Calculated properties

A (112̄0)-oriented surface of rhombohedral LiNbO₃ (space group R3c) (7.7 Å film) was studied in GGA-PBEsol, where its VBM depth below vacuum equals 7.19 eV.
A (010)-oriented surface of Y₂HfGeO₇ (space group Cm) (13.9 Å film) was studied in GGA-PBE, where its EA equals 1.93 eV.
Sn₃PbSe₃S (space group P4/mmm) was studied in r2SCAN+SOC (remark: doubtful: the cell and its end members may not have kept one structure), where its ΔE_mix vs. Pm3̄m Sn₃PbSe₄ and Pm3̄m Sn₃PbS₄ equals 8.041 meV/atom.
Within LDA, a free-standing 2D crystal of SnPtS₄ (tin platinum sulfide) (space group P2/m) (2 layers) is found to have a theoretical band-gap energy of 1.10 eV.
Zn3CdO4 (space group P-43m) was studied in MACE-MPA-0 (machine-learned potential), where its B_0 equals 116 GPa.
A (001)-oriented surface of Ni₃In₂Bi₂ intermetallic (space group C2/m) (5.1 Å film) was studied in LDA, where its surface energy equals 0.92 J/m^2.
A (112̄0)-oriented surface of CoAl intermetallic (space group R3̄m) (8.0 Å film) was studied in GGA-PBEsol, where its workfunction equals 4.18 eV.
Within GGA-PBE, a (010)-oriented surface of Ca₄PAsI₂ (space group C2/m) (6.5 Å film) is found to have a surface energy of 0.70 J/m^2.
Substitutional Pb on the Al site (site 1 of 2) in InGaAlAs₃ (indium gallium aluminum arsenide) (space group Pm) (1 in 4) was studied in r²SCAN, where its ΔE_sub equals 1.94 eV.
Nb substituting for Ta (site 3 of 3) in Ta3WMo3 (space group R3m) (under -2.25% of biaxial strain in the (0001) plane, 1 in 12) was studied in rev-vdW-DF2, where its D(E) averaged from about 0.4 eV below to about 0.4 eV above E_F equals 0.491 states/eV per atom.
Within HSE06@PBE, the (110) surface of anatase-type ZrO2 (space group I41/amd) (5.6 Å film) is found to have a theoretical band-gap energy of 5.85 eV. Experiment gives bulk ZrO2 (phase not stated) a band gap of 5.8 eV.
Ge2SSe (space group P21/m) was studied in LDA, where its conduction-band effective mass equals 0.24 m₀.
Ag₂In intermetallic (space group R3m) was studied in LDA, where its D(E) averaged from about 0.2 eV below to about 0.2 eV above E_F equals 0.298 states/eV per atom and its avg. Fermi velocity v_F equals 10.64 10⁵ m/s.
Within LDA, a (010) slab of PtNiSi₂ (platinum nickel silicide) (about 12 Å thick (on the ordered crystal's own axes)) is found to have a D(E) averaged from about 0.2 eV below to about 0.2 eV above E_F of 0.488 states/eV per atom.
Within GGA-PBE, Cs₂GaBSe₆ (space group P2₁) is found to have a formation enthalpy of -0.69 eV/atom.
A sheet of In4Ga4Se3STe4 was studied in LDA (remark: doubtful), where its EA equals 4.21 eV.
A (110)-oriented surface of KHg₂ intermetallic (space group Imma) (4.3 Å film) was studied in r²SCAN, where its workfunction equals 2.67 eV.
Within WC, a (101̄1)-oriented surface of In (space group R3̄m) (8.6 Å film) is found to have a D(E) averaged from about 0.2 eV below to about 0.2 eV above E_F of 0.495 states/eV per atom.
Within GGA-PBEsol, a neutral vacant O site (site 1 of 2) in BaSr₂Ti₃O₉ (barium strontium titanium oxide) (space group P3̄m1) (30-atom cell, from the pure elements) is found to have a formation enthalpy of 5.27 eV.
A free-standing 2D crystal of As₂Sb₂SeTe₅ (space group Pm) (1 layer) was studied in PET-OMat-S+D3(BJ) (machine-learned potential), where its energy of cleavage equals 0.42 J/m^2.
A free-standing 2D crystal of GeSb₂SeTe₃ was studied in GGA-PBEsol (remark: doubtful), where its EA equals 4.78 eV.
A (112̄0)-oriented surface of BaAg₂S₂ (barium silver sulfide) (space group P3̄m1) (8.8 Å film) was studied in GGA-PBEsol, where its theoretical lowest direct band-gap energy E_dir equals 1.007 eV.
A (112̄0)-oriented surface of InAl₂BP₄ (space group P3m1) (3.8 Å film) was studied in PBEsol+D3 (remark: doubtful: it includes the strain energy of another functional's geometry), where its surface energy equals 0.59 J/m^2.
Within PBE+D3(BJ), 1T-NbSe₂ is found to have a mean atomic volume of 20.7 Å3/atom. As measured, NbSe2 (P-6m2) has a volume of 22.24 Å³/atom (diffraction).
Within LDA, the (11-20) surface of MoRu (space group P-6m2) (8.3 Å film) (remark: doubtful: it includes the strain energy of another functional's geometry) is found to have a surface energy of 3.07 J/m^2.
Within HSE06@PBE, the (10-10) surface of wurtzite GaN (space group P63mc) (8.4 Å film) is found to have a theoretical lowest direct band-gap energy E_dir of 2.692 eV. When bulk GaN (wurtzite, P63mc) is measured, the band gap is 3.5 eV.
A (101̄1)-oriented surface of A-type Lu₂O₃ (space group P3̄m1) (8.1 Å film) was studied in LDA (remark: doubtful: it includes the strain energy of another functional's geometry), where its surface energy equals 1.24 J/m^2.
Substitutional Bi on the Ge site in ordered Ge₀.₂₅Si₀.₇₅O₂ (space group Immm) (1 in 4) was studied in optB86b-vdW (remark: doubtful), where its net spin magnetization integrated over the cell equals 0.926 Bohr magnetons.
A (112̄0)-oriented surface of ScTaC₂ (scandium tantalum carbide) (space group R3̄m) (4.8 Å film) was studied in r2SCAN+SOC, where its D(E) averaged from about 0.2 eV below to about 0.2 eV above E_F equals 0.434 states/eV per atom.
Al4Hf2C5 (space group R-3m) was studied in r2SCAN+SOC, where its D(E) averaged from about 0.4 eV below to about 0.4 eV above E_F equals 0.132 states/eV per atom.
The (111) surface of Au3Cd (space group Pm-3m) (7.3 Å film) was studied in WC, where its theoretical band-gap energy equals 0.00 eV.
A (111) slab of CoSi₂ (cobalt silicide) (about 12 Å thick, with W for the outermost Si) was studied in GGA-PBE, where its mean nearest-neighbour distance equals 2.318 Å, its out-of-plane distance between the outermost atoms equals 11.02 Å and its substituent–host nearest-neighbor distance in the film equals 2.337 Å.